Simulation summary

| Compound | Symmetry | System | measured | Functional | Remark | Result |
|---|---|---|---|---|---|---|
| hexagonal potassium tungsten nitride KW2N3 | P-6m2, No. 187 | - | - | r²SCAN | - | mean atomic volume 11.5 Å^3/atom |
| tetragonal Ni11Ge3S2 | I4/mmm, No. 139 | - | - | r2SCAN+rVV10 | - | formation enthalpy -0.33 eV atom⁻¹ |
| (001)-oriented tetragonal niobium vanadium silicide NbV2Si surface | P4_2/mmc, No. 131 | - | - | r²SCAN | - | surface energy per unit area 2.23 J/m² |
| hexagonal calcium magnesium telluride CaMg2Te3 | P6_3/mmc, No. 194 | - | - | r2SCAN+rVV10 | - | net magnetization 0.00 μ_B/atom |
| cubic Cu3PSe4 | P-43m, No. 215 | - | Cu3PSe4 (Pmn21): volume 20.39 Å³/atom (diffraction) | r2SCAN+rVV10 | - | mean atomic volume 20.2 Å^3/atom |
| Ba2Sr2GeTe2 | Fdd2 | - | - | r2SCAN+rVV10 | - | mean atomic volume 36.7 Å^3/atom |
| hexagonal lanthanum tantalum oxide LaTa3O9 | P6_3/m, No. 176 | - | - | r²SCAN | - | formation enthalpy -2.96 eV atom⁻¹ |
| monoclinic bismuth cadmium sulfide Bi2CdS4 | C2/m, No. 12 | - | - | r²SCAN | - | electronic part of the relative permittivity at the r²SCAN level 10.23 |
| Mg2Sc2Zr6C3N7 | P-3m1 | - | - | r²SCAN | - | formation enthalpy -1.55 eV atom⁻¹ |
| orthorhombic Sr-Al compound SrAl3 | Cmcm, No. 63 | - | - | r²SCAN | - | shear modulus 33 GPa; Young's modulus 82 GPa |
| (001)-oriented monoclinic lanthanum nickel copper germanide La6NiCu2Ge3 surface | P2_1/m, No. 11 | - | - | r²SCAN | - | electron work function 2.56 eV |
| monoclinic calcium tantalum oxide Ca2Ta2O7 | P2_1, No. 4 | H at an interstitial site | - | the study of a defect (r2SCAN, against HSE06's band edges) | - | defect formation energy at mid-gap under the most favorable growth conditions 0.02 eV |
| alpha-PbO2-type SnO2 | Pbcn, No. 60 | - | SnO2 (P42/mnm): Young's modulus 263 GPa (298 K); SnO2 (rutile, P42/mnm): shear modulus 101.8 GPa | r²SCAN | - | shear modulus 91 GPa; Young's modulus 238 GPa |
| (10-1)-oriented triclinic Zn7GeS8H8Cl8 surface | P1, No. 1 | - | - | r²SCAN | perhaps lowered by a distortion | surface energy per unit area 0.25 J/m² |
| Ni7PtGa16S32 | Cm | (001) surface | - | r2SCAN+rVV10 | - | surface energy per unit area 0.13 J/m² |
| trigonal magnesium protactinium oxide MgPa2O6 | P-31m, No. 162 | - | - | HSE06 | - | computed band gap 4.92 eV |
| tetragonal RhLiGeO4 | P4_122, No. 91 | - | - | HSE06 | - | computed band gap 4.05 eV |
| orthorhombic lanthanum indium telluride La3InTe2 | Cmcm, No. 63 | - | - | r2SCAN+rVV10 | - | mean atomic volume 33.6 Å^3/atom |
| (001)-oriented tetragonal Hf-Ru-Pb compound Hf2RuPb2 surface | I4/mmm, No. 139 | - | - | r²SCAN | - | surface energy per unit area 0.19 J/m² |
| pilsenite (Bi4Te3) | R-3m, No. 166 | - | - | r2SCAN+rVV10 | - | formation enthalpy -0.20 eV atom⁻¹ |
| monoclinic W3SbSe5 | Cm, No. 8 | - | - | r2SCAN+rVV10 | - | ρ 9.43 g cm⁻³; formation energy ΔEcp relative to the most competing phases 141 meV atom⁻¹; cohesive energy 4.98 eV atom⁻¹; DOS(EF) 0.39 per eV per atom |
| (11-20)-oriented rhombohedral sodium scandium fluoride Na3ScF6 surface | R-3, No. 148 | - | - | r2SCAN+rVV10 | - | surface energy per unit area 0.54 J/m² |
| rhombohedral cobalt zirconium bromide CoZr16Br31 | R3m, No. 160 | - | - | r2SCAN+rVV10 | - | B0 35 GPa |
| tetragonal cesium aluminum telluride CsAlTe2 | I4/mcm, No. 140 | - | - | r2SCAN+rVV10 | - | formation enthalpy -0.98 eV atom⁻¹ |
| SiSe2 | I41/acd | - | SiSe2 (phase not stated): density 3.665 g/cm³, cohesive energy 3.61 eV per atom (heats of formation) | r²SCAN | - | ρ 3.69 g cm⁻³; cohesive energy 3.75 eV atom⁻¹ |
| orthorhombic TcCd31Te24Se8 | Cmm2, No. 35 | pH: 7 | - | a Pourbaix diagram (r2SCAN+rVV10, with tabulated energies of ions and oxides) | - | energy above the Pourbaix hull at pH = 7 and E = 1.23 V 2.73 eV atom⁻¹; proportion of atoms other than O and H forming aqueous or gaseous species at 1.23 V and pH 7 35 %; volume ratio of oxygen-containing solid products to the parent phase at pH 7 and 1.23 V 0.6 |
| triclinic UVO11AsSe | P-1, No. 2 | - | - | DD-r2SCANH with spin-orbit coupling | - | offset of the lowest direct gap above the band gap computed with DD-r²SCANH 0.04 eV |
| orthorhombic Sr-Y-Pd compound Sr5Y2Pd17 | Cmm2, No. 35 | - | - | r²SCAN | - | shear modulus 34 GPa; Young's modulus 92 GPa |
| monoclinic lanthanum copper manganese oxide La24Cu7MnO48 | C2/m, No. 12 | - | - | r2SCAN+U | - | mean atomic volume 14.9 Å^3/atom |
| Fe2AlB2 | Cmmm | - | volume 9.28 Å³/atom (diffraction) | r²SCAN | - | mean atomic volume 9.1 Å^3/atom |
| Ti8C3N4 | P4332 | - | - | r²SCAN | - | ρ 5.06 g cm⁻³; formation energy ΔEcp relative to the most competing phases -24 meV atom⁻¹; cohesive energy 6.85 eV atom⁻¹; DOS(EF) 0.30 per eV per atom |
| hexagonal ZnS | - | - | - | PBEsol-1/2 | - | PBEsol-1/2 lowest direct band gap minus fundamental band gap 0.00 eV |